Q: What does r²SCAN give for In5Ga3Al2Sb10 [Pm]?
A: The avg. distance from Ga to its 4 NNs is 2.684 Å and the avg. distance from In to its 4 NNs is 2.812 Å.

Task: estimate the GGA-PBEsol result for the (110) face of orthorhombic TiVSi$_4$ [F222, No. 22] (4.0 Å thick).
Answer: N(E) within ~0.2 eV of E$_F$ 0.667 states/eV per atom

Task: estimate the PBE+D3 result for the (110) face of cubic AlN [F$\bar{4}$3m, No. 216] (9.3 Å thick).
Answer: conduction band minimum below the vacuum level 3.06 eV
As measured, AlN (wurtzite, P63mc) has an electron affinity of 1.9 eV (298 K).

Task: estimate the DFT-LDA result for N substituting for C (site 2 of 2) in Zr3Ta3Al2C4 [P-3m1] (8.33% N).
Answer: N(E) within ~0.4 eV of E$_F$ 0.329 states/eV per atom

Task: estimate the PBE+D3(BJ) result for a sheet of Sn$_2$Ge$_2$S$_4$TeSe$_3$.
Answer: N(E) within ~0.4 eV of E$_F$ 0.160 states/eV per atom

Task: estimate the DFT-LDA result for a sheet of Sn3SSe5 [P31m] (1 layer) (remark: doubtful).
Answer: conduction band minimum below the vacuum level 5.54 eV

Q: What does revPBE give for tetragonal NaAu$_2$ [I4$_1$/amd, No. 141] ((001) biaxial strain, ε$_∥$ = -0.5%)?
A: The N(E) within ~0.4 eV of E$_F$ is 0.270 states/eV per atom.

Q: What does PET-MAD-S 1.6 (machine-learned potential) give for tetragonal SnSb [P4/mmm, No. 123]?
A: The average volume per atom is 28.8 Å³/atom.
Experimentally, SnSb (Fm-3m) has a volume of 28.79 Å³/atom (diffraction).

Q: What does HSE06@PBE give for substitutional Sn on the B site (Sn$_{B}$) in a sheet of BN (1 of 16 replaced) (remark: doubtful)?
A: The ionization energy is 5.91 eV.

Task: estimate the GGA-PBE result for substitutional C on the N site (C$_{N}$) in tetragonal TiN [I4/mmm, No. 139] (25% C-doped, under -0.75% (001) epitaxial strain).
Answer: N(E) within ~0.4 eV of E$_F$ 0.334 states/eV per atom

Q: What does r²SCAN give for substitutional In on the Si site (In$_{Si}$) in orthorhombic TiVSiGe [Pmm2, No. 25] (doped with 12.5% indium)?
A: The N(E) within ~0.4 eV of E$_F$ is 0.610 states/eV per atom.

Q: What does GGA-PBE give for a neutral B interstitial (B$_{i}$) in WC-type NbN (Nb-rich environment, 36 atoms per supercell)?
A: The E$_f$ is 4.28 eV.